DFT results

IrAlS (space group Pmn2_1) by MACE-MPA-0 (machine-learned potential) (remark: without LO-TO splitting) => highest Γ-point phonon frequency 328 1/cm
RbNiAsF6 (space group P3), on the lattice of RbNiSbF6 by r²SCAN (remark: without LO-TO splitting) => highest Γ-point phonon frequency 519 1/cm
Li2BaGeSe2S2 (space group Fmm2) by r²SCAN (remark: without LO-TO splitting) => highest Γ-point phonon frequency 387 1/cm
HfTaSe2Te2 (space group P2/m) by r2SCAN+D3(BJ) (remark: without LO-TO splitting) => highest Γ-point phonon frequency 226 1/cm
MgHg2Zn3Te6 (space group P3m1), -2.4% uniaxial strain along [0001] by GGA-PBEsol (remark: without LO-TO splitting) => highest Γ-point phonon frequency 278 1/cm
La3YAs4 (space group Cmmm) by r²SCAN (remark: without LO-TO splitting) => highest Γ-point phonon frequency 184 1/cm
CaO, +5.4% shear strain between [110] and [001] by r²SCAN (remark: without LO-TO splitting) => highest Γ-point phonon frequency 285 1/cm; vs measured: unstrained CaO (Fm-3m): highest zone-centre phonon = 295 cm⁻¹ (infrared dielectric response)
VNiIrPt (space group Pmmm) by PET-OMat-S (machine-learned potential) (remark: without LO-TO splitting) => highest Γ-point phonon frequency 229 1/cm
ordered Cd0.6Hg0.4S0.2Se0.8 (space group R3m) by r²SCAN (remark: without LO-TO splitting) => highest Γ-point phonon frequency 271 1/cm
Lu4NbV3Si4 (space group I-42m) by r²SCAN (remark: doubtful; without LO-TO splitting) => highest Γ-point phonon frequency 363 1/cm
ScAuZnAl (space group F-43m) by r²SCAN (remark: without LO-TO splitting) => highest Γ-point phonon frequency 241 1/cm
ordered Mg0.25Hg0.75Se0.25Te0.75 (space group R3m), +1.6% biaxial strain in the (0001) plane by LDA (remark: without LO-TO splitting) => highest Γ-point phonon frequency 263 1/cm
Hf3PbO8 (space group Immm), -2% biaxial strain in the (001) plane by GGA-PBEsol (remark: without LO-TO splitting) => highest Γ-point phonon frequency 798 1/cm
SrPbC4N4S4 (space group C2), on the lattice of BaPbC4N4S4 by HSE06 (remark: without LO-TO splitting) => highest Γ-point phonon frequency 2174 1/cm
ZnCd2STe2 (space group C222) by r²SCAN (remark: without LO-TO splitting) => highest Γ-point phonon frequency 250 1/cm
ordered Sc0.2In0.4Ga0.4N (space group Imm2) by GGA-PBEsol (remark: without LO-TO splitting) => highest Γ-point phonon frequency 662 1/cm